Computed values

With r²SCAN+rVV10, we obtain for Fe7Ni (space group Fm-3m) (remark: not the ground state) a volume of 11.8 Å³/atom.
With PET-OMat-S (machine-learned potential), we obtain for chalcopyrite AgAlSe2 (space group I-42d) (-1.6% uniaxial strain along [110]) a volume of 25.2 Å³/atom. Experiment gives unstrained AgAlSe2 (I-42d) a volume of 23.83 Å³/atom (diffraction).
With SevenNet-0 (machine-learned potential), we obtain for Sn3SeTe2 (space group I4/mmm) (at 2 GPa) a volume of 29.8 Å³/atom.
With CHGNet 0.3.0+D3(BJ) (machine-learned potential), we obtain for MgAg2ZrSe4 (space group I-4) a volume of 27.1 Å³/atom.
With DFT (r2SCAN), we obtain for Na5HF4 (space group C2/m) (+1% (010) biaxial strain) a volume of 12.4 Å³/atom.
Calculations on W3GaC2 (space group P63/mmc) (at 12 GPa) with CHGNet 0.3.0 (machine-learned potential) yield a volume of 11.8 Å³/atom.
Calculations on ZnInGaSe2Te2 (space group C2) with DFT-PBEsol yield a volume of 28.4 Å³/atom.
With DFT (r2SCAN), we obtain for Mo3GeSi5 (space group I4mm) (-1% (110) biaxial strain) a volume of 13.4 Å³/atom.
With MACE-MPA-0 (machine-learned potential), we obtain for Ni7Ge (space group Pmm2) a volume of 11.1 Å³/atom.
With DFT (r2SCAN), we obtain for Au2InSb2 (space group P6_3/mmc) a volume of 24.5 Å³/atom.
Calculations on W2B (space group I4/mcm) with DFT-PBEsol yield a volume of 12.1 Å³/atom. In experiments on W2B (I4/mcm), the volume is 12.26 Å³/atom (diffraction).
With PET-OMat-S (machine-learned potential), we obtain for C15 ZrMn2 a volume of 14.5 Å³/atom.
With PET-MAD-S 1.6 (machine-learned potential), we obtain for Fr2NiF6 (space group Fm-3m) (+1.5% (001) biaxial strain) a volume of 20.1 Å³/atom.
With r²SCAN+D3(BJ), we obtain for V2MoS8 (space group Cmm2) (at 1.5 GPa) a volume of 24.3 Å³/atom.
With SG4, we obtain for Na6AsPS8 (space group Pm) (-1% uniaxial strain along [001]) a volume of 26.4 Å³/atom.
Calculations on SiTe3 (space group P4/mmm) with SCAN+rVV10 yield a volume of 28.3 Å³/atom.
With SevenNet-0 (machine-learned potential), we obtain for CaO2 (space group I4/mmm) (P = 8 GPa) a volume of 11.4 Å³/atom.
With Stillinger-Weber (force field), we obtain for Cd2Hg2S3Se (space group Pm) (-0.75% (010) biaxial strain) a volume of 25.5 Å³/atom.
Calculations on WMo2Ni2 (space group I4mm) (under uniaxial strain of -2.4% in the [001] direction) with EAM (force field) (remark: doubtful: it relaxed to a cell whose proportions differ from the given one's by over 8%) yield a volume of 14.1 Å³/atom.
With SCAN, we obtain for CsAlSe2 (space group C2/c) a volume of 34.3 Å³/atom.
Calculations on W5Ge (space group Cmmm) with DFT-PBEsol yield a volume of 15.4 Å³/atom.
With SevenNet-l3i5 (machine-learned potential), we obtain for UIr6Ge6 (space group P6/mmm) (remark: not the ground state) a volume of 16.5 Å³/atom.
Calculations on Ta3PdNi2 (space group P4/mmm) with DFT-PBEsol yield a volume of 14.5 Å³/atom.
With EAM (force field), we obtain for Ti2PdNi3Al2 (space group P3m1) (under uniaxial strain of +2% in the [1-100] direction) a volume of 15.6 Å³/atom.